1. MgCd3S4 (R3m): GGA-PBEsol calculated bandgap energy 1.34 eV
2. ZnTe (zinc telluride) (P-3m1): rev-vdW-DF2 atomic volume 28.5 Å³/atom; vs experiment: ZnTe (F-43m): volume 28.22 Å³/atom (diffraction)
3. YInHf2O7 (Imma), on the lattice of YInIr2O7: GGA-PBEsol B0 254 GPa
4. SnCl3Br (Pmn2_1): PBEsol+D3(BJ) hole effective mass (harmonic mean over directions) 2.566 mₑ
5. SrPb3Zr2S4Te4 (Amm2): HSE calculated minimum direct band gap 1.167 eV
6. WTa5Al2 (P-4m2): r²SCAN length of lattice vector a 5.138 Å, c-axis lattice parameter 5.148 Å, ρ_calc 13.96 g/cm³, average distance from each atom to its closest neighbor 2.640 Å
7. LaYTi2O6 (P4/mmm): mBEEF atomic volume 11.8 Å³/atom
8. V10Os (C2/m): MACE-MPA-0 (machine-learned potential) atomic volume 13.5 Å³/atom
9. Na2BrI (P4/mmm): PBEsol+D3 ΔEf -1.88 eV/atom
10. Zr2FeIn (P4/mmm): AM05 DOS within ~0.2 eV of EF 0.801 states/eV per atom, average Fermi velocity 2.945 10⁵ m/s, spin polarization near the Fermi level 26.95 %, largest single-site spin moment (m_max) 1.011 Bohr magnetons
11. SiGe (P-4m2), +0.5% biaxial strain in the (100) plane: r2SCAN-L 50th-percentile optical transition energy 3.739 eV, strain energy 0.500 meV atom⁻¹, average in-plane stress (tensile positive) 1.022 GPa
12. Zn2GaGe (Pmma): r²SCAN (remark: doubtful: it relaxed to a cell whose proportions differ from the given one's by over 8%) DOS within ~0.2 eV of EF 0.347 states/eV per atom
13. C18H12P4 (P-1), at 1 GPa: rev-vdW-DF2 hole effective mass (harmonic mean over directions) 1.049 mₑ
14. Ba5Hf4O13 (I4/mmm), -2% uniaxial strain along [001]: HSE calculated minimum direct band gap 5.219 eV
15. HfO2 (hafnia) (Pa-3): M06-SX electron band mass 0.63 mₑ
16. Mg4ZnCdO6 (C2): HSE calculated minimum direct band gap 3.984 eV, hole effective mass (harmonic mean over directions) 0.890 mₑ